{"compound": "SrCoMnN2", "space_group": "P42/mmc", "method": "r²SCAN", "cell volume per atom [Å³ per atom]": 12.6}
{"compound": "chalcopyrite zinc silicon phosphide", "space_group": "I-42d, No. 122", "method": "HSE06", "HSE06 bulk modulus [GPa]": 92, "shear modulus calculated with the HSE06 hybrid functional [GPa]": 58, "HSE06 Young's modulus [GPa]": 143, "experiment": "bulk modulus = 97.5 GPa (powder)"}
{"compound": "trigonal ZnGaN2", "space_group": "P-3m1, No. 164", "method": "r²SCAN", "cell volume per atom [Å³ per atom]": 12.9}
{"compound": "tetragonal SrLa2Al2SiO9", "space_group": "I4/mmm, No. 139", "method": "HSE06", "cell volume per atom [Å³ per atom]": 10.5}
{"compound": "rhombohedral LaMnNi2", "space_group": "R-3m, No. 166", "method": "r²SCAN", "maximum local magnetic moment [μ_B]": 3.62, "μ_0M [T]": 0.00, "magnitude of the spin polarisation of the Fermi-level density of states [%]": 0.00, "FM stabilisation energy against the most favourable competing order [meV per magnetic atom]": -120}
{"compound": "AlTe2I", "space_group": "I212121", "system": "(001) surface", "method": "r²SCAN", "surface formation energy [J/m²]": 0.04}
{"compound": "monoclinic K3TiMn2P3S", "space_group": "Cm, No. 8", "method": "r2SCAN+rVV10", "net magnetic moment μ [Bohr magnetons per atom]": 0.00}
{"compound": "monoclinic Ta2WO7", "space_group": "P21/c, No. 14", "method": "r2SCAN+rVV10", "net magnetic moment μ [Bohr magnetons per atom]": 0.00}
{"compound": "orthorhombic lanthanum rhodate", "method": "HSE06", "computed minimum vertical gap between the valence and conduction bands [eV]": 2.15, "crystal density [g/cm3]": 7.79, "ΔE vs. competing phases [meV per atom]": -98, "experiment": "band gap = 1.6 eV, density = 7.866 g/cm³ (perovskite, from unit-cell volume)"}
{"compound": "tetragonal Li4Y3InF16", "space_group": "P-4, No. 81", "method": "r²SCAN", "shear modulus G [GPa]": 33, "modulus of elasticity [GPa]": 89}
{"compound": "orthorhombic Ti2V3P5", "space_group": "Cmcm, No. 63", "method": "r2SCAN+rVV10", "crystal density [g/cm3]": 4.57, "ΔE vs. competing phases [meV per atom]": 24, "E_coh per atom [eV atom⁻¹]": 5.31, "D(E_F) [per eV per atom]": 0.42}
{"compound": "pyrite-type ruthenium diselenide", "method": "r2SCAN+rVV10", "crystal density [g/cm3]": 8.16, "E_coh per atom [eV atom⁻¹]": 4.58, "experiment": "density = 8.25 g/cm³ (pyrite), cohesive energy = 4.59 eV per atom (heats of formation)"}
{"compound": "CsInTe2", "space_group": "C2/c", "method": "HSE06", "computed minimum vertical gap between the valence and conduction bands [eV]": 2.31}
{"compound": "cristobalite-type phosphorus oxynitride", "space_group": "I212121, No. 24", "system": "(0 0 1) slab", "method": "r2SCAN+rVV10", "surface formation energy [J/m²]": 1.61}
{"compound": "AsF3", "space_group": "Pnma", "method": "r2SCAN+rVV10", "net magnetic moment μ [Bohr magnetons per atom]": 0.00}
{"compound": "InWN3", "space_group": "Cmme", "method": "r2SCANh", "E_f [eV atom⁻¹]": -0.15}
{"compound": "triclinic Fe4Mo2O9", "space_group": "P-1, No. 2", "method": "r2SCAN+U", "magnetisation with non-collinear order allowed [T]": 0.44, "net magnetisation per magnetic atom with non-collinear spins allowed [μ_B]": 1.03}
{"compound": "orthorhombic indium vanadate", "space_group": "Pmc21, No. 26", "system": "no spin", "method": "r²SCAN", "E_f [eV atom⁻¹]": -2.05}
{"compound": "cubic CrAgAl2", "space_group": "Fm-3m, No. 225", "method": "r²SCAN", "computed bandgap [eV]": 0.00}
{"compound": "tetragonal NiPd5", "space_group": "P4/mmm, No. 123", "system": "double counting: fixed, bands: pbesol, kelvin: 600", "method": "PBEsol+DMFT at 600 K with a fixed double counting, paramagnetic", "E_g (DMFT, paramagnetic) [eV]": 0.0, "mass renormalisation factor within DMFT": 1.50, "Sommerfeld parameter γ per f.u. in dynamical mean-field theory (DMFT) [mJ/(mol K²)]": 52.3, "largest screened local moment along one axis from paramagnetic DMFT [μ_B]": 0.61, "max. local √⟨m_z²⟩ (DMFT) [μ_B]": 1.08}
{"compound": "rhombohedral NaNbTe2", "space_group": "R-3m, No. 166", "method": "r²SCAN", "E_f [eV atom⁻¹]": -0.65}
{"compound": "hexagonal PaIr3B2", "space_group": "P6/mmm, No. 191", "method": "r²SCAN", "crystal density [g/cm3]": 16.16, "ΔE vs. competing phases [meV per atom]": 491, "E_coh per atom [eV atom⁻¹]": 6.91, "D(E_F) [per eV per atom]": 0.21}
{"compound": "NiAs-type iron monoantimonide", "space_group": "P63/mmc, No. 194", "method": "r²SCAN", "computed bandgap [eV]": 0.00}
{"compound": "orthorhombic MnFe2", "space_group": "Cmcm, No. 63", "system": "(1 3 1) slab", "method": "r²SCAN", "surface formation energy [J/m²]": 1.77}
{"compound": "orthorhombic Ca4HfAs4", "space_group": "Cmc21, No. 36", "method": "r²SCAN", "cell volume per atom [Å³ per atom]": 26.6}
{"compound": "orthorhombic La4NiZr2N7", "space_group": "Immm, No. 71", "method": "r²SCAN", "shear modulus G [GPa]": 41, "modulus of elasticity [GPa]": 112}
{"compound": "triclinic Ag2GaBO4", "space_group": "P-1, No. 2", "method": "r²SCAN", "E_f [eV atom⁻¹]": -1.51}
{"compound": "rhombohedral Si(SO4)2", "space_group": "R-3, No. 148", "method": "r2SCAN+rVV10", "E_f [eV atom⁻¹]": -1.72}
{"compound": "orthorhombic Na2Fe2F7", "space_group": "Imma, No. 74", "method": "r2SCAN+U", "net magnetic moment μ [Bohr magnetons per atom]": 0.09, "experiment": "Na2Fe2F7 (phase not stated): saturation moment per atom = 0.0682 μB (spontaneous moment, extrapolated to 0 K, magnetisation)"}
{"compound": "orthorhombic Rh2WO6", "space_group": "Pnma, No. 62", "method": "r2SCANh", "computed bandgap [eV]": 1.87}
{"compound": "BaMgTe2", "space_group": "Pnma", "method": "diffusion Monte Carlo on cohesion (with LDA's fixed nodes)", "DMC atomization energy per atom [eV atom⁻¹]": 3.62}
{"compound": "monoclinic HgZn4Se5", "space_group": "P21, No. 4", "method": "r2SCAN+rVV10", "crystal density [g/cm3]": 6.03, "ΔE vs. competing phases [meV per atom]": 12, "E_coh per atom [eV atom⁻¹]": 2.80}